{"formula": "MoSbBr", "sg": "P-6m2, no. 187", "xc": "LDA", "mean density of states in a window of roughly ±0.2 eV centred on EF [states/eV per atom]": 1.107}
{"formula": "TiO2-II", "sg": "Pbcn", "case": "+1.6% uniaxial strain along [001]", "xc": "WC", "remark": "doubtful", "electron effective mass [m0]": 1.85, "experimental value": "unstrained TiO2 (anatase, I41/amd): electron mass 1 m_e (smallest effective mass, slightly oxygen-deficient)"}
{"formula": "Sb", "sg": "Cmce", "case": "at 2 GPa", "xc": "PBE+D3(BJ)", "mean density of states in a window of roughly ±0.4 eV centred on EF [states/eV per atom]": 0.339}
{"formula": "NbSi2C2Sn", "sg": "P3m1, no. 156", "xc": "LDA", "remark": "doubtful: it includes the strain energy of another functional's geometry", "formation enthalpy [eV atom⁻¹]": 0.4}
{"formula": "ZrTi2Si2Ge", "sg": "Cmmm, no. 65", "xc": "PET-OMat-S (machine-learned potential)", "lowest zone-center optical phonon frequency (negative if imaginary) [cm^-1]": -63.51}
{"formula": "ordered AlP0.75Sb0.25", "sg": "Amm2, no. 38", "xc": "WC", "electron effective mass [m0]": 0.30}
{"formula": "ordered MgS0.25Se0.25Te0.5", "sg": "P4/mmm, no. 123", "xc": "SevenNet-l3i5 (machine-learned potential)", "V/N [Å^3/atom]": 23}
{"formula": "KMnP", "sg": "P4/nmm, no. 129", "case": "-3% biaxial strain in the (001) plane", "xc": "LDA", "remark": "not the ground state", "mean density of states in a window of roughly ±0.2 eV centred on EF [states/eV per atom]": 0.659, "spin polarisation near the Fermi level [%]": -30.90, "largest atomic spin magnetic moment [μ_B]": 1.619, "experimental value": "unstrained KMnP (P4/nmm): ordered moment 3.96 μB (powder, for Mn, 12 K, neutron diffraction)"}
{"formula": "GeSi3C3Sn", "sg": "Pmm2", "case": "-1.5% uniaxial strain along [100]", "xc": "PET-MAD-S 1.6 (machine-learned potential)", "V/N [Å^3/atom]": 13}
{"formula": "simple cubic tin", "case": "at 0.5 GPa", "xc": "PBE", "D(EF) [states/eV per atom]": 0.593, "GH [GPa]": 12.22, "Young's modulus E in the Hill approximation [GPa]": 33.85, "C11 [GPa]": 114.1, "C12 [GPa]": 16.35, "C44 [GPa]": 2.20, "experimental value": "Sn (body-centred tetragonal, I41/amd) at ambient pressure: Young's modulus 55 GPa; Sn (β, I41/amd) at ambient pressure: shear modulus 18.4 GPa (293 K)"}
{"formula": "In6AsSb5", "sg": "P3m1", "case": "+3% biaxial strain in the (0001) plane, other dimensions held", "xc": "r²SCAN", "total energy per atom referenced to zero strain [meV per atom]": 19.23, "mean biaxial stress (tension positive) [GPa]": 2.839}
{"formula": "calomel (mercurous chloride)", "case": "+2% biaxial strain in the (100) plane", "xc": "r²SCAN+D3(BJ)", "remark": "doubtful", "hole effective mass (harmonic mean over directions) [m0]": 1.021}
{"formula": "D023 MnPd3", "sg": "I4/mmm, no. 139", "case": "spins ferromagnetic", "xc": "PW91", "largest atomic spin magnetic moment [μ_B]": 4.008, "experimental value": "MnPd3 (long-period Cu3Au-type superlattice, I4/mmm): ordered moment 4.1 μB (powder, for Mn, neutron diffraction)"}
{"formula": "tin telluride", "sg": "Fm-3m, no. 225", "case": "on the lattice of GeTe", "xc": "PBEsol", "bulk elastic modulus [GPa]": 100, "experimental value": "unstrained SnTe (cubic, Fm-3m): bulk modulus 45.7 GPa (single crystal, 80 K, from single-crystal elastic constants)"}
{"formula": "alpha-alane (aluminum hydride)", "xc": "PBE", "remark": "doubtful", "unit-cell parameter a [Å]": 4.475, "experimental value": "a = 4.449, c = 11.804 Å (powder)"}
{"formula": "AlBN2", "sg": "R3m, no. 160", "case": "at 5 GPa", "xc": "HSE06@PBE", "computed Eg [eV]": 4.5}
{"formula": "Hf2Zr3Ti3Si8", "sg": "Pmm2", "xc": "SCAN", "mean density of states in a window of roughly ±0.4 eV centred on EF [states/eV per atom]": 0.461}
{"formula": "CsCl-type cesium fluoride", "xc": "PBEsol", "polycrystalline Poisson's ratio ν (Hill average)": 0.344, "experimental value": "CsF (NaCl structure, Fm-3m): Poisson's ratio 0.323 (polycrystal, 298 K, Voigt-Reuss-Hill average of single-crystal constants, from single-crystal elastic constants)"}
{"formula": "Sc3GaN4", "sg": "R-3m", "xc": "PBE", "computed Eg [eV]": 0.6}
{"formula": "ZrWO5", "sg": "I4mm, no. 107", "xc": "r²SCAN", "remark": "doubtful", "hole effective mass (harmonic mean over directions) [m0]": 1.586}
{"formula": "PdNi3", "sg": "Fm-3m", "xc": "PBEsol", "unit-cell parameter a [Å]": 5.713, "calculated density [g/cm3]": 10.06, "mean nearest-neighbour distance [Å]": 2.474}
{"formula": "Ta6O13", "sg": "C2/m, no. 12", "case": "+2.4% biaxial strain in the (001) plane", "xc": "PBE", "unit-cell parameter a [Å]": 12.58, "lattice parameter b [Å]": 4.160, "c [Å]": 10.52, "calculated density [g/cm3]": 7.934, "mean nearest-neighbour distance [Å]": 1.964, "min. Ta–1NN distance [Å]": 1.823}
{"formula": "rhombohedral perovskite potassium niobate", "case": "+0.5% uniaxial strain along [11-20]", "xc": "HSE06@PBE", "computed lowest direct band-gap energy E_dir [eV]": 5.120}
{"formula": "KNaMgF4", "sg": "I4mm", "case": "-1.2% biaxial strain in the (001) plane", "xc": "PBE+rVV10L", "remark": "doubtful", "hole effective mass (harmonic mean over directions) [m0]": 3.917}
{"formula": "PbGe3", "sg": "P3m1, no. 156", "xc": "LAK", "mean density of states in a window of roughly ±0.2 eV centred on EF [states/eV per atom]": 0.114}
{"formula": "SrCo3Rh4O12", "sg": "Im-3, no. 204", "xc": "PBE+U", "formation enthalpy [eV atom⁻¹]": -1.5}
{"formula": "In2B5P2Sb5", "sg": "Cm, no. 8", "xc": "PBEsol", "calculated density [g/cm3]": 6.053, "mean nearest-neighbour distance [Å]": 2.199, "unit-cell parameter a [Å]": 16.20, "lattice parameter b [Å]": 3.505, "c [Å]": 9.600, "interaxial angle β in the conventional cell [degrees]": 106.1}
{"formula": "MgHfTa2O8", "sg": "C2, no. 5", "case": "+1% uniaxial strain along [001]", "xc": "HSE06@PBE", "computed Eg [eV]": 5.7}
{"formula": "MnFe2Pd9", "sg": "P4/mmm, no. 123", "xc": "AM05", "remark": "doubtful: it includes the strain energy of another functional's geometry", "formation enthalpy [eV atom⁻¹]": -0.1}
{"formula": "ordered NiSi0.25Ge0.75", "sg": "Pmn21, no. 31", "case": "+3% uniaxial strain along [001]", "xc": "r²SCAN", "mean density of states in a window of roughly ±0.4 eV centred on EF [states/eV per atom]": 0.317, "uniaxial stress (+ tensile, − compressive) [GPa]": 2.963}
{"formula": "CoGe", "sg": "R-3m", "case": "+1% biaxial strain in the (11-20) plane", "xc": "PBEsol", "computed Eg [eV]": 0.0, "experimental value": "unstrained CoGe (P213): band gap 0 eV (metallic, no gap)"}
{"formula": "HfRhGe", "sg": "P-62m, no. 189", "case": "+1% uniaxial strain along [0001]", "xc": "r²SCAN", "unit-cell parameter a [Å]": 6.545, "c [Å]": 3.953, "calculated density [g/cm3]": 12.03, "mean nearest-neighbour distance [Å]": 2.603, "min. Hf–1NN distance [Å]": 2.775, "longest Hf bond length in the first coordination shell [Å]": 3.374, "experimental value": "unstrained HfRhGe (P-62m): a = 6.591, c = 3.882 Å (X-ray powder diffraction)"}